DFT results

Task: estimate the r2SCAN+D3(BJ) result for triclinic CH₃N₃O₂S in P1̄ (+3% uniaxial strain parallel to [001]).
Answer: volume 11 A^3/atom
Experiment gives unstrained CH3N3O2S (P-1) a volume of 11.45 Å³/atom (120 K, diffraction).

Q: What does GW (G₀W₀@r2SCAN) give for orthorhombic LaMoN₃ in Ama2 (at the lattice parameters of YMoN₃)?
A: The computed minimum vertical band gap is 2.318 eV and the median optical transition energy E_med is 6.200 eV.

Task: estimate the DFT-PBEsol result for hexagonal CaPdP in P6₃/mmc (under biaxial strain of +1% in the (101̄0) plane).
Answer: volume 20 A^3/atom

Task: estimate the rVV10 result for C26H12Br4GaS14 in P21/m (-0.8% biaxial strain in the (001) plane).
Answer: computed electronic band gap 0.0 eV

Task: estimate the DFT-PBEsol result for tetragonal Ru₂CoPt₄Al in P4/mmm (remark: not the ground state).
Answer: bulk modulus B 266 GPa

Task: estimate the DFT (LDA) result for SrMg3Ge8O20 in Pm (remark: doubtful: it includes the strain energy of another functional's geometry).
Answer: formation energy -2.3 eV/atom

Task: estimate the DFT-HSE06 result for tetragonal Cs₃NbO₄ in I4̄2m (at the lattice parameters of Rb₃NbO₄).
Answer: computed electronic band gap 4.9 eV

Task: estimate the DFT-HSE06 result for triclinic Ba₁₀N₄SeS₃ in P1.
Answer: computed electronic band gap 1.5 eV

Task: estimate the vdW-DF-cx result for Rh4CoNiAl6 in C2/m.
Answer: density of states within about 0.4 eV of the Fermi energy 0.450 states/eV per atom

Q: What does WC give for PbFCl-type BaFBr?
A: The volume is 24 A^3/atom.
Measurements on it find a volume of 25.20 Å³/atom (diffraction).

Q: What does DFT-PBEsol give for orthorhombic Ag₂HgSiS₄ in Pmn2₁ (ε_biax = -4.5% in the (001) plane, all other strains zero)?
A: The optical absorption threshold at 10 per micron is 2.320 eV, the reflectance R at λ = 589 nm is 28.60 %, the optical constant n at 589 nm is 3.255, the imaginary part of the refractive index at 589 nm is 0.362, the optical constant n at 193 nm is 2.089 and the imaginary part of the refractive index at 193 nm is 1.888.

Q: What does vdW-DF2 give for orthorhombic RuOCl₂ in Immm (under 6 GPa)?
A: The density of states within about 0.2 eV of the Fermi energy is 0.275 states/eV per atom and the mean Fermi speed is 6.532 10⁵ m/s.

Q: What does PET-OMAD-S (machine-learned potential) give for trigonal In₂Al₆N₅As₃ in P3m1 (remark: without LO-TO splitting)?
A: The highest-frequency Γ mode without LO–TO splitting is 737 cm^-1.

Q: What does PET-OMat-S (machine-learned potential) give for orthorhombic Mn₄FeCoAl₆ in Amm2?
A: The formation energy is -0.3 eV/atom.

Q: What does DFT-PBEsol give for hexagonal YSiGe in P6/mmm?
A: The volume is 20 A^3/atom.

Q: What does HSE12s+SOC give for monoclinic Nb₂V₂C₃ in C2/m?
A: The computed electronic band gap is 0.0 eV.

Task: estimate the DFT-r2SCAN result for Mn4GaC2As in P-6m2 (at 4.5 GPa).
Answer: length of lattice vector a 2.957 angstrom, c 11.70 angstrom, calculated density 7.276 g/cm3, average nearest-neighbor distance ⟨dNN⟩ 2.129 angstrom, minimum first-shell coordination distance d_min of C 1.977 angstrom and longest center-to-vertex distance in the C coordination polyhedron 2.008 angstrom

Task: estimate the DFT-PBEsol result for monoclinic HgZn₃SSe₃ in Cm (under biaxial strain of -1.2% in the (001) plane).
Answer: volume 23 A^3/atom

Q: What does SevenNet-0 (machine-learned potential) give for orthorhombic Sc₂CoAgAl₄ in Amm2 (remark: without LO-TO splitting)?
A: The highest-frequency Γ mode without LO–TO splitting is 379 cm^-1.

Q: What does DFT (LDA) give for monoclinic C₆HBr₂N₃O₆ in C2 (under 4.5 GPa)?
A: The computed minimum vertical band gap is 2.101 eV.

Task: estimate the HSE06+D3 result for tetragonal CS₂ (carbon bisulfide) in P4₂/mnm (under 2 GPa) (remark: without LO-TO splitting).
Answer: highest-frequency Γ mode without LO–TO splitting 1550 cm^-1
In the lab, CS2 (Cmce) at ambient pressure shows a highest zone-centre phonon of 1530 cm⁻¹ (ATR infrared).

Task: estimate the DFT-r2SCAN result for Nb3PtO8 in Cm.
Answer: volume 14 A^3/atom

Q: What does DFT-HSE06 give for cubic Cr₇Si in Pm3̄?
A: The computed electronic band gap is 0.0 eV.

Task: estimate the PET-OMAD-S+D3(BJ) (machine-learned potential) result for Hg2Zn3Se3Te2 in Cm.
Answer: volume 26 A^3/atom